PBE run on NiCuCd4 in #180 finished: volume = 18.4 Å³/atom
PBE run on RbKMg2F6 in P4/mmm, -2.4% biaxial strain in the (001) plane finished: volume = 13.5 Å³/atom
PBEsol run on L12 Pd3Sn in #221 finished: volume = 15.7 Å³/atom; vs experimental value: volume = 15.71 Å³/atom (diffraction)
PBEsol run on HfSiC2 in P63mc, +0.5% biaxial strain in the (10-10) plane finished: lattice parameter c = 10.77 Å, mass density = 7.330 g/cm^3, mean distance to the closest neighbouring atom = 1.947 Å, min. Hf–1NN distance = 2.077 Å, longest center-to-vertex distance in the Hf coordination polyhedron = 2.232 Å, strain along the (10-10) plane normal = -0.389 %
PET-OMAD-S (machine-learned potential) run on ordered InP0.5As0.5 in #115, -1.5% biaxial strain in the (001) plane finished: total energy per atom referenced to zero strain = 3.003 meV/atom, ⟨σ∥⟩ (tension positive) = -1.212 GPa
r²SCAN run on corundum-type In2O3 in #167 finished: volume = 12.8 Å³/atom; vs experimental value: volume = 12.61 Å³/atom (diffraction)
PBE run on Ti3Sn in #221 finished: νH = 0.363
PBE+U run on Gd3Si2O8Cl in #15 finished: magnetic moment per atom = 1.50 Bohr magnetons per atom
PBE+D3(BJ) run on Al2NP in #156 (remark: without LO-TO splitting) finished: top zone-centre optical mode = 645 cm⁻¹
r²SCAN run on MnCo in #187, +3% uniaxial strain along [0001] finished: volume = 10.3 Å³/atom
revPBE run on zinc-blende CdS in F-43m finished: theoretical VBM–CBM gap = 1.19 eV; vs experimental value: band gap = 2.42 eV (sphalerite, 298 K)
PBEsol run on Cu7Zn in #10 finished: formation energy from the elements = -0.03 eV/atom